Pr3Si6N11 (P4bm): calculated and measured properties

Volume: lab: 12.35 Å³/atom (diffraction) | calculated: r2SCAN+rVV10 12.38 Å³/atom; DFT-r2SCAN 12.47 Å³/atom